Computed values

| Formula | Space group | System | Method | Remark | Result | experiment |
|---|---|---|---|---|---|---|
| C<sub>5</sub>H<sub>4</sub>N<sub>2</sub>O<sub>3</sub>Te<sub>2</sub> | P-1 | - | r2SCAN+D4 | doubtful | conduction-band effective mass 2.25 m0 | - |
| Rh<sub>8</sub>RuOs | P2/m | -3% (100) biaxial strain | PBEsol | - | computed bandgap 0.00 eV | - |
| GaPd<sub>5</sub>Zr | P4/mmm | - | PBEsol | - | density of states N(E) averaged over approximately E<sub>F</sub> ± 0.2 eV 0.175 states/eV per atom; G<sub>VRH</sub> 73.67 GPa; modulus of elasticity (Hill average) 193.9 GPa; C<sub>11</sub> 252.8 GPa; C<sub>12</sub> 140.2 GPa; C<sub>13</sub> 136.4 GPa | - |
| Al<sub>2</sub>Ga<sub>4</sub>Ca<sub>3</sub> | C2/m | - | PET-MAD-S 1.6 (machine-learned potential) | - | incompressibility 51 GPa | - |
| Fe3Co3Ni2 | Immm | - | r2SCAN | without LO-TO splitting | highest Γ-point phonon frequency 316 1/cm | - |
| Cu<sub>2</sub>SiSe<sub>3</sub> | Cc | +1.5% (010) biaxial strain | TASK | - | computed minimum direct band gap 1.024 eV | - |
| NiCo<sub>2</sub>Ru | Cm | - | PET-OMat-S (machine-learned potential) | - | lowest zone-centre optic mode frequency (negative when imaginary) 125.4 1/cm | - |
| tin(II) sulfide | P2<sub>1</sub>/m | - | r2SCAN+rVV10 | - | volume per atom 24.2 Å³/atom | SnS (Pnma): volume 24.19 Å³/atom (diffraction) |
| Ga<sub>4</sub>Mn | Im-3m | - | HSE06 | not the ground state | volume per atom 17.4 Å³/atom | - |
| Rh<sub>4</sub>V<sub>4</sub>As<sub>3</sub>P | Pm | - | r2SCAN | - | average distance from the V site to its first coordination shell 2.830 Å | - |
| SnLi<sub>2</sub>GeS<sub>4</sub> | Cm | -1.5% (100) biaxial strain | LAK | - | computed minimum direct band gap 2.724 eV | - |
| Ga<sub>4</sub>CdSb<sub>4</sub>S | R3m | +2.4% axial strain in the [11-20] direction | WC | - | strain energy per atom 3.547 meV per atom; longitudinal stress in uniaxial tension (+) or compression (−) 1.672 GPa | - |
| ScLiSe<sub>2</sub> | P3m1 | - | r2SCAN | without LO-TO splitting | highest Γ-point phonon frequency 379 1/cm | - |
| Mn<sub>8</sub>Ge | I4/mmm | - | BEEF-vdW | - | ΔH<sub>f</sub> 0.03 eV/atom | - |
| VAl2Mo2C5 | R3m | - | PBEsol | - | volume per atom 9.6 Å³/atom | - |
| Mn<sub>2</sub>BaGe<sub>2</sub> | I4/mmm | ↑↓↑↓ spin stacking of (001) planes | r2SCAN | doubtful: it relaxed to a cell whose proportions differ from the given one's by over 8% | magnetization M 0.00 Bohr magnetons per atom | - |
| RbAg2PS4 | I-42m | - | PBEsol | - | mass density 4.265 g/cm3; average nearest-neighbor distance 2.325 Å; unit-cell parameter a 6.554 Å; unit-cell edge length c 8.348 Å; average nearest-neighbor distance at the 8-coordinate Rb site 3.306 Å | - |
| Sn<sub>3</sub>Ge<sub>5</sub>Si<sub>6</sub> | Cm | - | LDA | - | density of states N(E) averaged over approximately E<sub>F</sub> ± 0.4 eV 0.089 states/eV per atom | - |
| Ni<sub>2</sub>Co<sub>3</sub>IrRu<sub>2</sub> | Pmmm | - | LDA | - | magnetization M 0.59 Bohr magnetons per atom | - |
| copper aluminum sulfide | P4<sub>2</sub>/m | - | r2SCAN | - | θ<sub>D</sub> from the mean sound velocity 198.7 K | - |
| HfCdMg2 | P4/mmm | on the lattice of TiCdMg2 | PBEsol | - | density of states N(E) averaged over approximately E<sub>F</sub> ± 0.2 eV 0.665 states/eV per atom; mean magnitude of the group velocity on the Fermi surface 4.451 10⁵ m/s; G<sub>VRH</sub> 32.43 GPa; modulus of elasticity (Hill average) 87.00 GPa; C<sub>11</sub> 109.8 GPa; C<sub>12</sub> 101.6 GPa | - |
| AlCu<sub>2</sub>Co<sub>2</sub>Ti<sub>3</sub> | Pmm2 | - | SCAN+rVV10 | doubtful: it includes the strain energy of another functional's geometry | ΔH<sub>f</sub> -0.22 eV/atom | - |
| Au<sub>2</sub>ScYSi<sub>2</sub> | P3m1 | at 8 gigapascals | PBEsol | - | density of states N(E) averaged over approximately E<sub>F</sub> ± 0.2 eV 0.324 states/eV per atom | - |
| RhNiSi3Ge | P21/m | - | HSE06 | doubtful: it includes the strain energy of another functional's geometry | energy relative to the Pm ordering 1.186 meV per atom | - |